We ran DFT-r2SCAN on AgPt [P-6m2] (ε_[0001] = +2.25%, uniaxial) and found that its calculated band gap is 0.0 eV.
When AlSc2YN4 [I-4m2] is calculated with SevenNet-0+D3(BJ) (machine-learned potential), the lowest zone-center optical phonon frequency (negative if imaginary) is -190.0 1/cm.
Measurements on unstrained FeBiO3 (R3c) find a volume of 12.40 Å³/atom (10 K, diffraction). When rhombohedral FeBiO3 [R3c] (biaxial ε∥ = +0.75%, (0001) plane) is calculated with DFT-PBEsol, the mean atomic volume is 12 Å3/atom.
We ran DFT-PBE on WGeSi [Pmc21] and found that its DOS within ~0.4 eV of EF is 0.120 states/eV per atom.
When NbBiBa2O6 [P4/mmm] (pressure: 3 GPa) is calculated with LAK, the DOS within ~0.2 eV of EF is 0.122 states/eV per atom.
We ran MACE-MPA-0 (machine-learned potential) on Zn3CaO4 [I-42m] and found that its mean atomic volume is 14 Å3/atom.
When a 2D sheet of CaH4ZnO4 (in-plane strain: +1%, biaxial) is calculated with rev-vdW-DF2, the ionization potential (IP) is 4.4 eV.
We ran MACE-MPA-0 (machine-learned potential) on RuHfSn2O6 [I4/m] and found that its lowest zone-center optical phonon frequency (negative if imaginary) is -79.35 1/cm.